Simulation summary

When MoS2 (R3m) at ambient pressure is measured, the volume is 17.68 Å³/atom (diffraction).
Q: What does GFN1-xTB (tight binding) give for MoS2 in P-6m2 (at 2 GPa) (remark: doubtful: it relaxed to a cell whose proportions differ from the given one's by over 8%)?
A: The cell volume per atom is 17.7 A^3/atom.

Q: What does N12 give for C<sub>6</sub>H<sub>6</sub>Br<sub>2</sub>N<sub>2</sub>O in P-1 (remark: doubtful: it includes the strain energy of another functional's geometry)?
A: The formation energy from the elements is -0.23 eV/atom.